Simulation summary

Calculations on ordered Ga₀.₂Al₀.₈P₀.₂As₀.₈ (R3m) with PET-OMAD-S (machine-learned potential) yield an average volume per atom of 22 Å³ per atom.
With PBEsol, we obtain for δ′-niobium nitride (P6₃/mmc) an average volume per atom of 10 Å³ per atom. When it is measured, the volume is 10.55 Å³/atom (diffraction).
Calculations on Co3Al2Fe (P-3m1) with PBEsol yield an average volume per atom of 11 Å³ per atom.
Calculations on ordered Hf₀.₅Zr₀.₅MoS₄ (Pm) with PBE+D3(BJ) yield an average volume per atom of 19 Å³ per atom.
With MACE-MPA-0 (machine-learned potential), we obtain for CuCo (P3̄m1) an average volume per atom of 11 Å³ per atom.
With CHGNet 0.3.0 (machine-learned potential), we obtain for MnSn₂ (manganese distannide) (I4/mcm) an average volume per atom of 20 Å³ per atom. In the lab, MnSn2 (I4/mcm) shows a volume of 20.13 Å³/atom (diffraction).
With Stillinger-Weber (force field), we obtain for ordered Zn₀.₅Hg₀.₅Te (P4̄m2) an average volume per atom of 31 Å³ per atom.
With SevenNet-l3i5 (machine-learned potential), we obtain for WZ aluminum arsenide an average volume per atom of 24 Å³ per atom. When AlAs (F-43m) is measured, the volume is 22.67 Å³/atom (diffraction).
Calculations on brookite titanium dioxide with PBE yield an average volume per atom of 11 Å³ per atom. In the lab, it shows a volume of 10.72 Å³/atom (diffraction).
With PET-MAD-S 1.6 (machine-learned potential), we obtain for AlB₂N₃ (P3m1) an average volume per atom of 7 Å³ per atom.
With Stillinger-Weber (force field), we obtain for ordered Hg₀.₅Zn₀.₅Se (R3m) an average volume per atom of 25 Å³ per atom.
Calculations on SnZnCu₂Se₃S (P1) with PBEsol yield an average volume per atom of 22 Å³ per atom.